hcp Rh in P63/mmc by GFN1-xTB (tight binding) → volume per atom 14 Å³ per atom [measured: Rh (Fm-3m): volume = 13.75 Å³/atom (diffraction)]
RuCu3Al3 in R3m by r2SCAN meta-GGA → volume per atom 13 Å³ per atom
Y3NiZn2Al3 in P-62m, -1% uniaxial strain parallel to [0001] by vdW-DF2 → volume per atom 21 Å³ per atom
Hg3Zn2Se2Te3 in Imm2 by Stillinger-Weber (force field) → volume per atom 29 Å³ per atom
YTiH6 in Fm-3m by DFT-LDA → volume per atom 14 Å³ per atom
C8H10N2O6 in P1, +1.2% uniaxial strain parallel to [100] by rVV10 → volume per atom 9 Å³ per atom [measured: unstrained C8H10N2O6 (P1): volume = 9.63 Å³/atom (293 K, diffraction)]
thiourea (CH4N2S) phase VI, 1 GPa by rVV10 → volume per atom 10 Å³ per atom
YFeIn in C2/m by MACE-MPA-0 (machine-learned potential) → volume per atom 22 Å³ per atom
OsO2F4 in P6_1, (0001) in-plane biaxial strain of +0.5% by r²SCAN+D3(BJ) → volume per atom 14 Å³ per atom
Sc2ZrNiCu2Al3 in Amm2, (100) in-plane biaxial strain of +2.25% by HSE06 hybrid DFT → volume per atom 17 Å³ per atom
CdHg2Te3 in Cmc21 by PET-MAD-S 1.6+D3(BJ) (machine-learned potential) → volume per atom 35 Å³ per atom
K2NiF4-type Ca2GeO4 in I4/mmm, (001) in-plane biaxial strain of -0.75% by HSE06 hybrid DFT → volume per atom 12 Å³ per atom [measured: unstrained Ca2GeO4 (Pnma): volume = 14.46 Å³/atom (295 K, diffraction)]
Cu2CdPbTe4 in I-42m by r2SCAN meta-GGA → volume per atom 31 Å³ per atom
HgTe in F-43m, (110) in-plane biaxial strain of -2% by LAK → volume per atom 37 Å³ per atom [measured: unstrained HgTe (F-43m): volume = 34.01 Å³/atom (diffraction)]
RbNbO3 in R3m by HSE06 hybrid DFT → volume per atom 14 Å³ per atom [measured: RbNbO3 (P-1): volume = 17.24 Å³/atom (diffraction)]
TaCo4Ge5 in P4/mmm by r²SCAN+rVV10 → volume per atom 13 Å³ per atom
3R-CuAlO2, +2% uniaxial strain parallel to [0001] by HSE06 hybrid DFT → volume per atom 10 Å³ per atom [measured: unstrained CuAlO2 (R-3m): volume = 10.04 Å³/atom (diffraction)]
CoAl3 in P63/mmc, +0.75% uniaxial strain along [0001] by PET-OMat-S (machine-learned potential) → volume per atom 14 Å³ per atom
Ni5Al3 in P3m1 by GGA-PBEsol → volume per atom 12 Å³ per atom
InGaS3 in P61, at 3 GPa by PET-OMAD-S (machine-learned potential) → volume per atom 21 Å³ per atom
Ti3Re8Al in P3m1 by PET-OMat-S (machine-learned potential) → volume per atom 16 Å³ per atom
MgCo2 in Fd-3m by SCAN+rVV10 → volume per atom 13 Å³ per atom
FeSbO4 in I4_1md by GGA-PBEsol → volume per atom 11 Å³ per atom
C2H2N2S in Pnma, 8 GPa by HSE06+D3(BJ) → volume per atom 10 Å³ per atom